Within r²SCAN, on the structure from HSE06, of the electrons alone, at long wavelengths, CsTl4InAl4Ge5O20 (space group P-4, No. 81) is found to have a n (r²SCAN) of 1.685 and a Δn (r2SCAN) of 0.041.
Zn2(BF4)As (space group C2, No. 5) was studied in r²SCAN, static, by perturbation theory, where its powder-averaged static SHG coefficient equals 3.90 pm/V and its maximum static SHG coefficient for parallel polarizations equals 6.66 pm/V.
Within r²SCAN+rVV10, TeSe5 (space group P1, No. 1) is found to have a magnetic moment of 0.00 Bohr magnetons per atom.
Cs3CuGeTe4 (space group P2_12_12_1, No. 19) (temperature: 300) was studied in Boltzmann equation in PET-MAD, on a structure that the potential relaxed and DFT didn't, where its off-diagonal fraction κOD/κL at room temperature (phonon Boltzmann transport, MLFF) equals 46.75 %, its four-phonon scattering rate normalized to the total rate for heat-carrying phonons at room temperature (BTE with MLP force constants) equals 11.3 %, its κ-weighted median phonon MFP (MLIP, BTE, 300 K) equals 9.1 nm, its κph(300 K) along a from Boltzmann transport with a machine-learned force field equals 0.24 W m-1 K-1, its κL along b at room temperature (BTE, MLIP) equals 0.25 W m-1 K-1 and its lattice contribution to the c-axis thermal conductivity at room temperature from Boltzmann transport theory with a machine learning potential (MLP) equals 0.26 W m-1 K-1.
Mg2Be4CO4 (space group I4/mmm, No. 139) (temperature: 300) was studied in r²SCAN, where its lattice thermal conductivity κL in the c direction at room temperature from the phonon BTE with the r2SCAN functional equals 11.92 W m-1 K-1.
calcium pyrotantalate (space group Imma, No. 74) was studied in G₀W₀@r²SCAN (with r²SCAN's spin-orbit coupling added), where its theoretical G0W0+SOC direct band gap equals 5.57 eV and its theoretical difference between the direct and fundamental band gaps (G0W0+SOC) equals 0.24 eV.
Within r²SCAN+rVV10, from the optical spectrum, BiHg2TaO3F3 (space group Pc, No. 7) is found to have a Drude plasma frequency of 3.33 eV.
Within r²SCAN, ZrSnTe3 (space group R-3, No. 148) is found to have a κ_lat along the a axis at room temperature from the phonon Boltzmann equation in r2SCAN of 0.64 W m-1 K-1, a component of the lattice thermal conductivity tensor along b at room temperature (DFT-r2SCAN, BTE) of 0.64 W m-1 K-1, a lattice thermal conductivity κL in the c direction at room temperature from the phonon BTE with the r2SCAN functional of 0.63 W m-1 K-1, a thermal-conductivity-weighted median phonon mean free path at room temperature from r2SCAN BTE calculations of 8.2 nm, an isotopically pure average lattice thermal conductivity at room temperature (r2SCAN, BTE) of 0.64 W m-1 K-1 and a proportion of heat-carrying phonon scattering due to four-phonon interactions in an r2SCAN BTE calculation at room temperature of 14.9 %.
Ba2SnSbN (space group R3m, No. 160) was studied in HSE06 with spin-orbit coupling, where its HSE06 spin splitting at the conduction band minimum equals 8 meV, its HSE06 band gap including spin-orbit coupling equals 1.15 eV, its valence-band-edge spin splitting calculated with HSE06 equals 0.000 meV, its HSE06 linear spin-splitting constant α_VBM equals 0.00 eV Å, its offset of the smallest direct gap above the band gap from the HSE06 hybrid functional with spin-orbit interaction equals 0.39 eV and its valley splitting energy at the top of the valence band with the HSE06 hybrid functional equals 0.000 meV.
HgV2O6 (space group Cmce) was studied in r²SCAN+D4, where its volume per atom equals 14.2 Å³/atom. In the lab, HgV2O6 (Pbca) shows a volume of 11.69 Å³/atom (293 K, diffraction).
Zr5Pt2Au3In3Sn2(150) surface (space group Imm2, No. 44) was studied in r²SCAN (remark: may be polar), where its γ_surf equals 1.78 J m⁻².
Within rev-vdW-DF2, BaMgSn (space group P4/nmm, No. 129) is found to have a volume per atom of 32.6 Å³/atom.